Experimentally, ZnSnAs2 (I-42d) has a band gap of 0.73 eV (chalcopyrite, at Γ).
Task: estimate the r2SCAN meta-GGA result for chalcopyrite zinc tin arsenide.
Answer: calculated largest spacing between adjacent energy levels near the Fermi level 0.327 eV and calculated highest occupied to lowest unoccupied eigenvalue gap 0.327 eV

Task: estimate the DFT (PBEsol) result for V(O) (q = 0) (site 2 of 6) in β′-molybdenum trioxide (32-site supercell, μ_Mo at the Mo-rich limit).
Answer: E_form 0.82 eV

Q: What does PET-MAD-S 1.6+D3(BJ) (machine-learned potential) give for SnPtS₄ (space group P2/m, monoclinic) (remark: without LO-TO splitting)?
A: The top zone-centre optical mode is 338 1/cm.

Task: estimate the HSE06 hybrid DFT result for a free-standing 2D crystal of platinum disulfide.
Answer: electron affinity χ 4.42 eV

Task: estimate the PBE+D3(BJ) result for TiSnSe₄ (space group P2/m, monoclinic).
Answer: average layer-to-layer distance 5.822 angstrom

Q: What does DFT (PBEsol) give for the (100) face of MgTe₃ (space group P4̄2₁m, tetragonal) (d_slab = 15.5 Å) (remark: doubtful: the cells may differ in a second way, such as a distortion that only some of them made, so their differences needn't come from the stated change)?
A: The valence band maximum below the vacuum level is 4.80 eV.

Task: estimate the DFT (PBEsol) result for the (110) face of zinc-blende titanium carbide (d_slab = 8.4 Å).
Answer: valence band maximum below the vacuum level 3.49 eV

Q: What does DFT (PBEsol) give for As(Sb) in half-Heusler NbCoSb (space group F4̄3m, cubic) (1 in every 8 substituted)?
A: The lattice parameter a is 5.872 angstrom, the average distance from the dopant site to its 4 nearest neighbors is 2.346 angstrom and the relative change in mean atomic volume is -1.373 %.

Task: estimate the rev-vdW-DF2 result for a free-standing 2D crystal of Si₃H (space group P3̄m1, trigonal) (layer count 2).
Answer: cleavage energy Ecl 0.22 J/m^2

Q: What does r2SCAN meta-GGA give for the (100) face of PtPdSi (space group C2/m, monoclinic) (d_slab = 9.8 Å) (remark: doubtful: it includes the strain energy of another functional's geometry)?
A: The surface energy is 1.27 J/m^2.

Task: estimate the DFT (PBEsol) result for SnSiGe2 (space group P-4m2).
Answer: mass density 4.919 g/cm³, mean NN distance 2.482 angstrom, mean separation ⟨d⟩ between silicon and its 4 closest neighbors 2.440 angstrom and mean separation ⟨d⟩ between tin and its 4 closest neighbors 2.606 angstrom

Task: estimate the WC result for V(Hf) (q = 0) (site 2 of 2) in GeHf₃O₈ (space group P4̄m2, tetragonal) (pure-element reservoirs, 24-atom supercell) (remark: doubtful: it includes the strain energy of another functional's geometry).
Answer: E_form 16.08 eV

Measurements on Cs2NaScI6 (Fm-3m) find an optical gap of 3.1 eV (powder, diffuse reflectance).
Task: estimate the DFT (PBEsol) result for Cs2NaScI6 (space group Fm-3m).
Answer: calculated bandgap energy 2.21 eV

Task: estimate the DFT (PBEsol) result for Hf(Y) (site 1 of 2) in Y₂Sc₂AlN₅ (space group R3m, rhombohedral) (1 in every 6 substituted).
Answer: lattice parameter a 3.214 angstrom, lattice constant c 39.07 angstrom, average distance from the dopant site to its 6 nearest neighbors 2.223 angstrom and relative change in mean atomic volume -1.530 %

Task: estimate the PET-MAD-S 1.6 (machine-learned potential) result for Y₃ScGaInN₆ (space group Cm, monoclinic).
Answer: ΔEf -1.35 eV/atom

Task: estimate the LDA (VWN) result for BaSrZnWO₆ (space group F4̄3m, cubic) (remark: doubtful: it includes the strain energy of another functional's geometry).
Answer: mixing energy relative to Ba₂ZnWO₆ and Sr₂ZnWO₆ in the Fm3̄m structure 5.352 meV/atom